Computed values

Crystal; Space group; Method; Remark; Result; lab value
Y3Si5/Si(001) interface; -; r²SCAN with HSE06 band edges; -; "n-SBH 0.289 eV; p-SBH 0.830 eV"; -
interface of AgNbO3 with NaTa0.25Sb0.75O3, pseudomorphic on LSAT(001); -; a dielectric-dependent hybrid + SOC; this method failed a lab check: barrier for electrons; conduction band offset ΔE_c (positive if lower in AgNbO3) 0.825 eV; -
tetragonal ZrO2(100)/Bi12GeO20(110) junction; -; r²SCAN+rVV10 with HSE06 band edges; -; "valence band offset ΔE_v (positive if lower in Bi12GeO20) -0.502 eV; conduction band offset ΔE_c (positive if lower in Bi12GeO20) 1.82 eV"; -
Fm-3m PbS(100) on Fm-3m MgO(100), fit 2; -; r²SCAN+rVV10; -; "W_sep 0.465 J m⁻²; shortest distance across the interface 2.75 Å; dipole-induced potential shift at the interface 0.330 eV"; -
cubic La(111) on a CaF2(111) substrate, fit 2; -; r²SCAN+rVV10; -; "shortest distance across the interface 2.51 Å; dipole-induced potential shift at the interface 1.43 eV"; -
interface of AlGaN (18.75% Al) with AlGaN (56.25% Al), pseudomorphic on Al0.1875Ga0.8125N(10−10); -; HSE06 + SOC; -; "conduction band offset ΔE_c (positive if lower in Al0.1875Ga0.8125N) 0.390 eV; computed band gap of Al0.1875Ga0.8125N 3.62 eV; computed band gap of Al0.5625Ga0.4375N 4.25 eV"; -
WN(10-10) on a CaS(100) substrate, fit 2; -; r²SCAN+rVV10; this method failed a lab check: work of separation; W_sep 0.440 J m⁻²; -
Lu3InO; Pm-3m, cubic; DFT-r2SCAN; -; net magnetization 0.0 μB per atom; -
CaSb2O6(10-12) on a 4H SiC(11-20) substrate; -; r²SCAN+rVV10; -; "W_sep 2.23 J m⁻²; shortest distance across the interface 1.74 Å; dipole-induced potential shift at the interface -1.49 eV"; -
scandium oxide; R-3c, rhombohedral; DFT-r2SCAN; -; atomic volume 12 Å^3/atom; Sc2O3 (Ia-3): volume = 11.92 Å³/atom (diffraction)
C2/c BiVO4(010) on Fm-3m NdN(100); -; r²SCAN+rVV10 with HSE06 band edges; 4f levels left out; "valence band offset ΔE_v (positive if lower in NdN) -2.82 eV; conduction band offset ΔE_c (positive if lower in NdN) -0.176 eV"; -
Zn3Mn2O5; Cmc2_1, orthorhombic; DFT-r2SCAN; -; "modulus of rigidity 32 GPa; tensile modulus 89 GPa"; -